Computed values

When InTaO4 (indium tantalate) (Cmcm, no. 63) (-1.6% isotropic strain within the (001) plane) is calculated with AM05, the harmonic mean of the directional hole effective masses is 1.446 m_0.
We ran MS2 on SrMg2Ir4Si4 (I-42m, no. 121) (at 5 gigapascals) and found that its density of states N(E) averaged over approximately EF ± 0.4 eV is 0.375 states/eV per atom.
We ran rVV10 on C6H4N2O (P21/c, no. 14) (at 0.5 gigapascals) (remark: doubtful: the result may have an error that comes from the set-up or the analysis) and found that its CBM effective mass is 7.73 m_0.
When Bi2S3 (P31c) (-0.8% biaxial strain in the (0001) plane) is calculated with DFT (r2SCAN), the CBM effective mass is 0.25 m_0. Measurements on Bi2S3 (Pnma) find an electron mass of 0.76 m_e (polycrystal, 3.4e+19 carriers per cm³, 295 K).
When demicheleite-(Br) (BiSBr) (Pnma) is calculated with r²SCAN+D3(BJ), the a is 8.236 Å, the b is 4.060 Å, the unit cell dimension c is 9.855 Å, the calculated density is 6.469 g/cm3 and the average nearest-neighbor distance is 2.748 Å. When it is measured, a = 8.02, b = 4.01, c = 9.7 Å (diffraction, on the paper's own axes) and the density is 6.83 g/cm³ (298 K, X-ray).
We ran hybrid DFT (HSE06) on D022 niobium trialuminide (I4/mmm, no. 139) and found that its density of states N(E) averaged over approximately EF ± 0.2 eV is 0.118 states/eV per atom.
When orthorhombic lanthanum lutetium oxide is calculated with DFT (PBEsol), the average volume per atom is 14.4 A^3/atom.
When MgHfCo2 (Fm-3m) is calculated with MS1, the average volume per atom is 14.0 A^3/atom.